Calculated properties

compound & symmetry & case & measured & theory & remark & result \\
\hline
ordered Pb2CdSe2.5Te0.5(10-10) & P-3m1 & 11.0 Å film & - & TASK & - & ionization potential 5.3 eV \\
La2Pd3AgGe4 & C222 & Ga substituting for Ge (site 1 of 3), 1 in 12 & - & HSE06 hybrid DFT & - & density of states within about 0.4 eV of the Fermi level 0.380 states/eV per atom \\
BaAsF & C2/m & - & - & GGA-PBEsol & - & formation energy -2.3 eV/atom \\
Mg9In2Al & P4/mmm & - & - & v2-sregTM & - & density of states within about 0.4 eV of the Fermi level 0.405 states/eV per atom \\
GeBi2Te4 & R-3m & - & band gap = 0.2 eV & CAM-B3LYP & doubtful: the result may have an error that comes from the set-up or the analysis & computed widest gap near the Fermi level 2.824 eV; computed gap between filled and empty levels 2.824 eV \\
hexagonal LaBr3 & P63/m & neutral O interstitial, 24-atom cell, Br-rich & - & r2SCAN+rVV10 & doubtful: it includes the strain energy of another functional's geometry & formation energy 0.2 eV \\
Na6Ca3Ge3Se2Br16 & P1 & far pair & - & PBEsol+D3(BJ) & doubtful: it includes the strain energy of another functional's geometry & interaction energy of the pair (negative for attraction) -0.252 eV \\
Y2ZnAl & Amm2 & Li substituting for Zn, 1 in 6 & - & r2SCAN meta-GGA & - & density of states within about 0.4 eV of the Fermi level 0.913 states/eV per atom \\
Sc2MnRh3 & P-3m1 & - & - & r2SCAN meta-GGA & - & lowest optical phonon at the zone centre (negative if imaginary) 143.1 cm⁻¹ \\
ordered Cd0.875Hg0.125Se & P3m1 & neutral cadmium vacancy (V_Cd) (site 3 of 7), 48-atom cell, from the pure elements & - & DFT-LDA & doubtful: it includes the strain energy of another functional's geometry & formation energy 3.7 eV \\
Sb4STe5 & C2/m & - & - & PET-MAD-S 1.6+D3(BJ) (machine-learned potential) & - & shear modulus (Hill average) 18.34 GPa; Young's modulus (Hill average) 45.88 GPa; Poisson's ratio (Hill average) 0.251 \\
CsCuS & Cmcm & neutral sulfur-on-copper antisite defect (S_Cu), 36-atom cell & - & DD-r2SCANH & doubtful: the k-mesh, or the interpolation on it, may be too coarse & computed widest gap near the Fermi level 2.579 eV \\